Formula  Space group  System  Functional  Result  observed
Rb2MgGeTe4  I-42m  -  Boltzmann equation in the hybrid HSE06  off-diagonal share of the lattice thermal conductivity at 300 K in an HSE06 BTE calculation 12.16 %; lattice thermal conductivity anisotropy κ$_{max}$/κ$_{min}$ at 300 K (HSE06) 2.91; smallest principal value of the lattice thermal conductivity tensor at 300 K (HSE06) 0.45 W/m·K; HSE06 average phonon linewidth-to-frequency ratio at 300 K 3.0 %; average κ$_{L}$ at 300 K (HSE06, BTE) 0.73 W/m·K  -
YTa$_{7}$O$_{19}$  P-6c2  (10-10)-oriented surface  DFT (r2SCAN)  surface energy per unit area 1.21 J/m2  -
Nd2Ru3IrB4  P-4m2  -  r2SCAN, with independent particles  film extinction coefficient at 365 nm 1.72; n (film, λ = 365 nm) 2.68  -
Cu2ZnSiTe4  Pmn21  -  HSE06+D3  calculated band-gap energy 1.27 eV  Cu2ZnSiTe4 (tetragonal, I-42m): band gap 1.47 eV
SmYCo$_{4}$  F-43m  (331)-oriented surface  DFT (r2SCAN)  surface energy per unit area 1.42 J/m2  -
Ni$_{5}$SnAs$_{2}$  I4/mmm  -  DFT (r2SCAN)  ρ 8.84 g/cm3; crystal binding energy relative to isolated atoms 4.06 eV atom⁻¹; density of states at the Fermi level 0.396 per eV per atom  -
Mg$_{2}$CdZnS$_{4}$  I-42m  (102)-oriented surface  r2SCAN+rVV10  ionization energy 6.55 eV  -
Sr$_{3}$P$_{14}$  P2$_{1}$/c  -  AMSET without the carriers' screening of phonons (r2SCAN's bands fitted to HSE06's, with spin-orbit coupling)  fraction of electron scattering due to polar phonons in the pure crystal at 600 K 96 %; n-type power factor anisotropy at 600 K (AMSET, best-axis peak over worst-axis value at the same doping) 5.1; peak n-type thermoelectric power factor S²σ at 600 K along the most favorable axis, from AMSET 13.7 μW/(cm K²); σ (AMSET, n$_{e}$ = 10¹⁹ cm⁻³, T = 600 K) 6 S/cm; μ$_{n}$ from AMSET at 600 K and 10¹⁹ electrons/cm³ 4 cm2/V·s  -
InSbS$_{2}$  R-3m  -  r2SCAN+rVV10  plasma frequency anisotropy ω$_{p}$,mid/ω$_{p}$,max along the principal axes 1; flat-surface absorptance averaged over the solar spectrum 52 %; light transmittance τ$_{v}$ of a layer of thickness 10 nm under daylight illumination 45 %; plasmonic FOM (−Re ε/Im ε) at 633 nm 0.00; reflectivity at 633 nm 41 %; absolute reflectance anisotropy between polarizations at 633 nm 2 points  -
TlSc$_{3}$N$_{2}$  P6$_{3}$/mmc  -  DFT (r2SCAN)  bulk modulus B 130 GPa  -
HoMn$_{2}$  P6$_{3}$/mmc  -  DFT (r2SCAN)  V/N 19.7 Å³/atom  HoMn2 (Fd-3m): volume 17.58 Å³/atom (diffraction)
SrGa4O7  C2/c  temperature: 300  DFT-PBEsol  κ$_{L}$ along the c axis at 300 K from the phonon BTE with PBEsol 4.91 W/m·K  -
Hf$_{3}$TiO$_{8}$  P-1  -  DFT (r2SCAN)  elastic shear modulus 88 GPa; Young's modulus E 228 GPa  -
Tm$_{2}$Co$_{3}$Ga$_{9}$  Cmcm  -  DFT (r2SCAN)  V/N 15.1 Å³/atom  -
Y$_{3}$TeSe$_{3}$  I4$_{1}$32  -  DFT (r2SCAN)  net spin moment 0.00 μ_B/atom  -
CsV3O8  P21/m  -  r2SCAN+rVV10  net spin moment 0.00 μ_B/atom  -
Nb$_{3}$Mo$_{2}$  I4/mmm  -  r2SCAN+rVV10  plasma energy along the a direction 7.83 eV; b-axis plasma frequency 7.83 eV; c-axis plasma frequency 6.47 eV; ω$_{p}$ (maximum over directions) 7.83 eV  -
Hg$_{2}$CdSe$_{3}$  Cc  -  r2SCAN+rVV10  net spin moment 0.00 μ_B/atom  -
Sc$_{3}$Mg$_{2}$Tc  Cmmm  -  DFT (r2SCAN)  line resistivity at 8 nm linewidth and 300 K (square cross-section, r2SCAN with any spin-orbit coupling correction) 58.3 micro-ohm cm; r2SCAN Drude scattering time τ of electrons at 300 K, including any SOC correction 13.7 fs; r2SCAN Ziman electron-phonon resistivity at 77 K, SOC-corrected where applicable 6.82 micro-ohm cm; plasma frequency ω$_{p}$ (r²SCAN, with any spin-orbit correction) 2.74 eV; r2SCAN phonon-limited temperature coefficient of resistivity α at 300 K with any correction for spin-orbit coupling 0.369 % per K; r2SCAN electrical resistivity anisotropy ratio (max/min, including any SOC correction) 1.34  -
InZr$_{2}$Te$_{4}$  P2/m  (001)-oriented surface  DFT (r2SCAN)  surface energy per unit area 0.07 J/m2  -
InGaAsP  R3m  temperature: 600, bands: hse06, carriers: holes, doping: 19  phonons at Γ and the response to a field (r2SCAN+rVV10)  static dielectric constant used in AMSET 14.0; effective polar optical phonon energy 36 meV  -
RhSnS  P21/c  -  r2SCAN's bands fitted to HSE06's (with spin-orbit coupling)  E$_{g}$ used (HSE06+SOC) 0.54 eV  -
SrGeSe$_{2}$  P2$_{1}$/c  -  hybrid DFT (HSE06)  calculated band-gap energy 1.99 eV  -
ScGe$_{2}$  Cmcm  -  DFT (LDA)  V/N 17.2 Å³/atom  -